Computed values

- alpha-magnesium pyrovanadate, -1% [010] uniaxial strain: N12 volume 11.5 Å³/atom; vs expt.: unstrained Mg2V2O7 (P21/c): volume 11.74 Å³/atom (diffraction)